Computed values

Measurements on Fe2NiSi (F-43m) find a saturation moment per atom of 1.025 μB (inverse Heusler, Hg2CuTi type, SQUID magnetometry). Calculations on inverse Heusler Fe₂NiSi with r2SCAN+rVV10 yield a magnetic moment per atom of 1.34 μ_B/atom.
Calculations on VMoPd [P4/nmm, no. 129] with PBEsol yield a V/N of 14.3 Å^3/atom.
With optB88-vdW, we obtain for SrAgZn [P4/nmm, no. 129] an electronic density of states near the Fermi level (within about 0.2 eV) of 0.564 states/eV per atom.
With HISS+SOC, we obtain for BaCa [Fd-3m] a V/N of 54.0 Å^3/atom.
Calculations on AuCuF₆ [R3̄, no. 148] with PBEsol yield a Voigt–Reuss–Hill shear modulus of 19.00 GPa, a polycrystalline Young's modulus (Hill) of 45.72 GPa, an elastic stiffness constant C11 of 46.51 GPa, an elastic stiffness constant C12 of -0.57 GPa, an elastic stiffness constant C13 of 24.47 GPa and an elastic stiffness constant C33 of 66.29 GPa.
Calculations on Na3La3S3Te2Se [Cm] with HISS yield a calculated energy band gap of 2.83 eV.
Calculations on TbRu₂B₂ [I4/mmm, no. 139] (uniaxially strained by -1.5% along [110]) with LDA yield an electronic density of states near the Fermi level (within about 0.2 eV) of 2.023 states/eV per atom, a spin polarization near the Fermi level of -71.56 % and a maximum atom-resolved spin moment of 5.911 μB.
When Ga2AlN3 (alloy, P63mc) is measured, the band gap is 4.09 eV (film, photoluminescence peak). With B3LYP, we obtain for Ga₂AlN₃ [I4̄m2, no. 119] (at 5 GPa) a calculated direct band gap of 4.395 eV.
With r²SCAN, we obtain for Ba₃La [Cmmm, no. 65] a density ρ of 4.126 g/cc, an average nearest-neighbor distance ⟨d_NN⟩ of 4.016 angstrom, an a of 4.768 angstrom, a b-axis length of 6.800 angstrom, a c of 13.68 angstrom and an avg. NN distance at the La site (8 neighbors) of 4.061 angstrom.
Calculations on Ta₂GeB [P6₃/mmc, no. 194] with r²SCAN yield a resistivity ρ at 300 K of 20.9 μΩ-cm.
Calculations on MoTi₃C₄ [I4/mmm, no. 139] with PET-MAD-S 1.6 (machine-learned potential) yield a K_0 of 260 GPa.
Calculations on AuCuHgGeS₄ [I4̄, no. 82] with HISS+SOC yield a calculated direct band gap of 1.211 eV and a harmonic average of the effective mass of holes over crystal directions of 0.367 mₑ.